Computed values

Task: estimate the r2SCAN result for RbHgF$_{4}$ [No. 141].
Answer: largest atom-resolved magnetic moment 0.30 μ_B, magnetisation μ$_{0M}$ 0.00 T and min(E$_{non}$-FM) − E$_{FM}$ -38 meV per magnetic atom

Q: What does r²SCAN+U give for Rb2KNiF6 [I4/mmm] (remark: the magnetic order is undecided)?
A: The largest atom-resolved magnetic moment is 0.89 μ_B, the magnetisation μ$_{0M}$ is 0.07 T and the min(E$_{non}$-FM) − E$_{FM}$ is 0.0 meV per magnetic atom.

Q: What does r2SCAN give for V$_{2}$FeB$_{2}$ [No. 127]?
A: The largest atom-resolved magnetic moment is 2.12 μ_B, the magnetisation μ$_{0M}$ is 0.00 T, the absolute value of the spin polarization at E$_{F}$ is 0.0 % and the min(E$_{non}$-FM) − E$_{FM}$ is -43.9 meV per magnetic atom.

Task: estimate the r²SCAN+U result for AgFe$_{3}$O$_{6}$ [No. 146].
Answer: largest atom-resolved magnetic moment 3.91 μ_B, magnetisation μ$_{0M}$ 0.33 T and min(E$_{non}$-FM) − E$_{FM}$ -139 meV per magnetic atom

Q: What does r2SCAN give for KOsCl$_{6}$ [No. 82]?
A: The largest atom-resolved magnetic moment is 1.64 μ_B, the magnetisation μ$_{0M}$ is 0.00 T and the min(E$_{non}$-FM) − E$_{FM}$ is -16 meV per magnetic atom.

Q: What does PBE give for NaCoAsO$_{4}$ [No. 4]?
A: The largest atom-resolved magnetic moment is 2.32 μ_B, the magnetisation μ$_{0M}$ is 0.00 T and the min(E$_{non}$-FM) − E$_{FM}$ is -8 meV per magnetic atom.

Task: estimate the r2SCAN result for Gd2BeO4 [Pna21].
Answer: largest atom-resolved magnetic moment 6.86 μ_B, magnetisation μ$_{0M}$ 0.00 T and min(E$_{non}$-FM) − E$_{FM}$ -2 meV per magnetic atom

Q: What does r²SCAN+U give for CoCrVO$_{5}$ [No. 15]?
A: The largest atom-resolved magnetic moment is 2.58 μ_B, the magnetisation μ$_{0M}$ is 0.00 T and the min(E$_{non}$-FM) − E$_{FM}$ is -19 meV per magnetic atom.

Task: estimate the r²SCAN+rVV10 result for KAuSb [P63/mmc].
Answer: largest atom-resolved magnetic moment 0.08 μ_B, magnetisation μ$_{0M}$ 0.03 T, absolute value of the spin polarization at E$_{F}$ 32 % and min(E$_{non}$-FM) − E$_{FM}$ 6.9 meV per magnetic atom

Q: What does r2SCAN give for MgFe2As2 [P-4m2]?
A: The largest atom-resolved magnetic moment is 2.97 μ_B, the magnetisation μ$_{0M}$ is 0.00 T and the min(E$_{non}$-FM) − E$_{FM}$ is -232 meV per magnetic atom.

Task: estimate the r2SCAN result for Mn$_{2}$Th$_{3}$N$_{6}$ [No. 139].
Answer: largest atom-resolved magnetic moment 2.97 μ_B, magnetisation μ$_{0M}$ 0.00 T and min(E$_{non}$-FM) − E$_{FM}$ -205.4 meV per magnetic atom

Q: What does r2SCAN give for YCo4Al [Cmmm]?
A: The largest atom-resolved magnetic moment is 1.85 μ_B, the magnetisation μ$_{0M}$ is 0.00 T, the absolute value of the spin polarization at E$_{F}$ is 0.0 % and the min(E$_{non}$-FM) − E$_{FM}$ is -26 meV per magnetic atom.
Experiment gives YCo4Al (alloy, P6/mmm) an ordered moment of 1.5 μB (for Co, 2 K, powder neutron diffraction). Experiment gives YCo4Al (alloy, P6/mmm) a saturation moment per atom of 0.7 μB (4 K, magnetisation to 9 T).

Task: estimate the HSE06 result for Al$_{2}$VO$_{4}$ [No. 74].
Answer: largest atom-resolved magnetic moment 2.12 μ_B, magnetisation μ$_{0M}$ 0.00 T and min(E$_{non}$-FM) − E$_{FM}$ -239 meV per magnetic atom

Task: estimate the r2SCAN result for LiOsO$_{2}$F$_{2}$ [No. 13].
Answer: largest atom-resolved magnetic moment 1.17 μ_B and magnetisation μ$_{0M}$ 0.00 T

Task: estimate the r2SCAN result for CdFeMo$_{2}$O$_{8}$ [No. 3].
Answer: largest atom-resolved magnetic moment 3.48 μ_B and magnetisation μ$_{0M}$ 0.00 T

Q: What does r2SCAN give for NpNi$_{4}$Zn [No. 216]?
A: The largest atom-resolved magnetic moment is 2.96 μ_B, the magnetisation μ$_{0M}$ is 0.00 T, the absolute value of the spin polarization at E$_{F}$ is 0.0 % and the min(E$_{non}$-FM) − E$_{FM}$ is -97 meV per magnetic atom.